Computed values

rhombohedral CaAu₃Al₇ [R3̄c] / r²SCAN / bulk modulus 101 GPa
tetragonal CrTiVO₆ [P4₂nm] / r²SCAN+U / density 4.55 g/cm³
trigonal CeZnGeH [P3m1] / r²SCAN / calculated band gap 0.34 eV
triclinic C₁₈H₃₂Cl₂N₂O₄ [P1̄] / r²SCAN+rVV10 shifted to the HSE06 gap / refractive index at 589 nm (at 34° from c) 1.56 / refractive index at 589 nm (at 56° from a) 1.72 / refractive index at 589 nm (at 29° from b) 1.99
tetragonal LaAu₄GaAl₈ [I4/mmm] / r²SCAN / resistivity times mean free path along worst axis 36.5 ×10⁻¹⁶ Ω m²
orthorhombic Ag₂AuPS₄ [Fmm2] / r²SCAN / density 5.32 g/cm³
tetragonal NpCo₂Si₂ [I4/mmm] / r²SCAN / formation energy -0.60 eV/atom
tetragonal ordered Ni₃Sn₀.₇₅Si₀.₂₅ [P4/mmm] / r²SCAN / elastic constant (C11) 289 GPa / elastic constant (C12) 146 GPa / elastic constant (C13) 154 GPa / elastic constant (C33) 284 GPa / elastic constant (C44) 114 GPa / elastic constant (C66) 113 GPa
monoclinic Y₂PdGe₂ [C2/m] / r²SCAN / resistivity times mean free path along worst axis 37.8 ×10⁻¹⁶ Ω m² / spin polarisation of current 8 %
SbAs2P [P4mm] / r²SCAN / electrons per atom (filled shells, Sb 5s) 1.8 / band centre from the Fermi level (filled shells, Sb 5s) -9.22 eV / electrons per atom (filled shells, Sb 5p) 2.8 / band centre from the Fermi level (filled shells, Sb 5p) -4.25 eV / electrons per atom (filled shells, As 4s) 1.8 / band centre from the Fermi level (filled shells, As 4s) -10.84 eV
BaFe2(PO4)2 [P1] / r²SCAN+U / electron density of states mass 14 m_e / effective density of conduction states at 300 K 1.3e+21 per cm³ / distance to the next conduction band of its spin 0.07 eV / hole mass 15 m_e / hole density of states mass 14 m_e / effective density of valence states at 300 K 1.3e+21 per cm³
monoclinic La₂CeYN₄ [P2/m] / r²SCAN / plasma frequency 3.00 eV / rms Fermi velocity 3.79 ×10⁵ m/s / resistivity times mean free path 22.1 ×10⁻¹⁶ Ω m² / lowest plasma frequency 2.62 eV / highest plasma frequency 3.21 eV / resistivity times mean free path along best axis 20.2 ×10⁻¹⁶ Ω m²
tetragonal ordered Hg₀.₅Cd₀.₅Te [P4̄m2] / HSE / calculated least direct gap 0.72 eV / calculated band gap with spin-orbit coupling 0.42 eV / calculated least direct gap with spin-orbit coupling 0.42 eV
trigonal Ta₃SeIBr₆ [P3m1] / r²SCAN + SOC / valence spin splitting 21 meV / valence spin splitting coefficient α 0.10 eV Å / conduction spin splitting 18 meV / conduction spin splitting coefficient α 0.11 eV Å
Hf2Mo3Si [P63/mmc] / r²SCAN / volume 17.2 Å³/atom
rhombohedral gallium fluoride [R3̄c] / r²SCAN / bulk modulus 44 GPa [experiment: bulk modulus 28 GPa (powder, angle-dispersive X-ray diffraction up to 10 GPa)]
hexagonal TbPt₂In [P6₃/mmc] / r²SCAN / nearest neighbours (Pt–In) 2.75 Å / nearest neighbours (Tb–Pt) 2.99 Å
tetragonal SrRuSn₃ [I4mm] / r²SCAN / resistivity times mean free path along worst axis 17.0 ×10⁻¹⁶ Ω m²
monoclinic Cs₂AcScSe₄ [P2/m] / r²SCAN+rVV10 / formation energy -1.93 eV/atom
tetragonal V₃P [I4̄] / r²SCAN / electrons per atom (filled shells, V 3d) 4.0 / band centre from the Fermi level (filled shells, V 3d) -1.84 eV / electrons per atom (filled shells, P 3p) 3.8 / band centre from the Fermi level (filled shells, P 3p) -5.09 eV
YCrSnO6 [Cc] / r²SCAN+U / energy above hull 173 meV/atom / density 5.34 g/cm³ / formation energy with spin-orbit coupling -2.349 eV/atom
Fe2Ni5 [C2/c] / r²SCAN / nearest neighbours (Fe–Ni) 2.44 Å / nearest neighbours (Ni–Ni) 2.47 Å
Cs2Re2S5 [R-3c] / r²SCAN+rVV10 / electrons per atom (filled shells, Cs 5p) 6.0 / band centre from the valence band top (filled shells, Cs 5p) -8.61 eV / electrons per atom (filled shells, Re 5d) 5.5 / band centre from the valence band top (filled shells, Re 5d) -4.08 eV / electrons per atom (filled shells, S 3p) 4.6 / band centre from the valence band top (filled shells, S 3p) -3.66 eV
orthorhombic LiY₂Ti₂O₅S₂ [Immm] / r²SCAN / elastic constant (C11) 244 GPa / elastic constant (C12) 86.6 GPa / elastic constant (C13) 86.0 GPa / elastic constant (C22) 302 GPa / elastic constant (C23) 86.5 GPa / elastic constant (C33) 192 GPa